First-principles data

formula  space group  system  theory  remark  atomic volume [Å^3/atom]  experiment
GaN (gallium(III) nitride)  -  +2% biaxial strain in the (0001) plane  GFN1-xTB (tight binding)  -  13.4  unstrained GaN (P63mc): volume 11.52 Å³/atom (diffraction)
La3Ti2N3O4  I-4m2  at 4 GPa  PET-OMat-S (machine-learned potential)  -  13.2  -
tetragonal ordered Hf$_{0.5}$Zr$_{0.5}$O$_2$  P-4m2  -  CHGNet 0.3.0 (machine-learned potential)  -  11.5  -
hexagonal HfSiC$_2$  P6$_3$mc  -  SevenNet-0 (machine-learned potential)  -  12.8  -
calcite-type zinc carbonate  -  +1.5% biaxial strain in the (0001) plane  MACE-MPA-0 (machine-learned potential)  -  10.0  unstrained ZnCO3 (R-3c): volume 9.39 Å³/atom (diffraction)
cubic Ca$_3$PbSe  Pm-3m  at 1 GPa  rSCAN  -  32.1  -
InAl2BP4  R3m  -  DFT-LDA  -  19.0  -
ZrSiC2  P3m1  P3m1 order with 38% unlike pairs  PET-OMAD-S (machine-learned potential)  -  13.2  -
B-phase vanadium dioxide  -  +1.6% biaxial strain in the (001) plane  PET-OMat-S (machine-learned potential)  -  12.2  unstrained VO2 (C2/m): volume 11.42 Å³/atom (diffraction)
trigonal Sc$_2$YN$_3$  P-3m1  -  DFT (PBEsol)  -  12.2  -
Ag  Fm-3m  -2% uniaxial strain along [001]  SCC-DFTB (tight binding)  -  19.2  unstrained Ag (Fm-3m): volume 16.87 Å³/atom (diffraction)
rhombohedral MnO (manganese monoxide)  R-3m  +1% uniaxial strain along [11-20]  PET-OMat-S (machine-learned potential)  -  11.5  unstrained MnO (Fm-3m): volume 10.98 Å³/atom (diffraction)
trigonal ordered In$_{0.5}$Ga$_{0.5}$As$_{0.5}$Sb$_{0.5}$  P3m1  +1.6% biaxial strain in the (10-10) plane  SevenNet-l3i5 (machine-learned potential)  -  30.7  -
rhombohedral double perovskite Ba$_2$BiTaO$_6$  -  -2% uniaxial strain along [1-100]  MACE-MPA-0 (machine-learned potential)  doubtful: the cells may differ in a second way, such as a distortion that only some of them made, so their differences needn't come from the stated change  16.3  -
hexagonal NiS (nickel monosulfide)  P6$_3$/mmc  -  PET-OMat-S (machine-learned potential)  -  15.4  NiS (R3m): volume 13.96 Å³/atom (diffraction)
monoclinic Hf$_2$ZrNiSi$_4$  Pm  -  DFT (r2SCAN)  -  16.3  -